In the lab, LiAlO2 (P41212) shows a formation enthalpy of -1190 kJ/mol (298 K, Kubaschewski's thermochemical tables). beta-lithium aluminate was studied in GGA-PBEsol, where its heat of formation equals -2.76 eV per atom.
Within r²SCAN, ordered In0.8Ga0.2Sb in Imm2 (-1.2% biaxial strain parallel to (001)) (remark: without LO-TO splitting) is found to have a highest optical phonon frequency at Γ of 206 cm^-1.